Computed values

Y2Si2O7 [Fd-3m, cubic]
functional: OFR2
volume: 10.1 Å³/atom
experiment: Y2Si2O7 (C2/m): volume 12.91 Å³/atom (100 K, diffraction)

Co4PdPt3 [I4/mmm, tetragonal]
functional: HSEsol
remark: doubtful: it relaxed to a cell whose proportions differ from the given one's by over 8%
volume: 13.7 Å³/atom

AlFeB2O6 [R-3, rhombohedral]
functional: GGA-PBEsol
remark: not the ground state
volume: 8.5 Å³/atom

InGeTe2 [R-3m], +1% uniaxial strain along [1-100]
functional: r²SCAN
volume: 28.4 Å³/atom

LaTlSe2 [P6_3/mmc, hexagonal]
functional: r²SCAN
volume: 32.4 Å³/atom

CaAsN [P2_1/m, monoclinic]
functional: rev-vdW-DF2
volume: 18.6 Å³/atom

sphalerite-type CdTe, ε_[110] = +0.8%, uniaxial
functional: MACE-MPA-0 (machine-learned potential)
volume: 36.9 Å³/atom
experiment: unstrained CdTe (F-43m): volume 34.01 Å³/atom (diffraction)

CaLaS2 [P4/mmm, tetragonal]
functional: WC
volume: 23.8 Å³/atom

NaAg2AlF6 [R-3, rhombohedral]
functional: HSE
volume: 12.9 Å³/atom

Nb2Si [I4/mcm]
functional: HSE
volume: 16.1 Å³/atom

Sr2HgO3 [I4/mmm, tetragonal]
functional: GGA-PBEsol
volume: 16.0 Å³/atom

HgInPSe [R3m, rhombohedral]
functional: WC
volume: 27.0 Å³/atom

NbPt [P4/nmm, tetragonal]
functional: HSEsol
volume: 16.0 Å³/atom

MnRuAl [P4/nmm]
functional: r²SCAN
volume: 12.4 Å³/atom

8H-ZnS, under an applied pressure of 3 GPa
functional: r²SCAN
volume: 18.9 Å³/atom
experiment: ZnS (8-layer polytype, P63mc) at ambient pressure: volume 19.71 Å³/atom (diffraction)

ZnGa2Te4 [P-42m, tetragonal]
functional: GGA-PBEsol
volume: 29.5 Å³/atom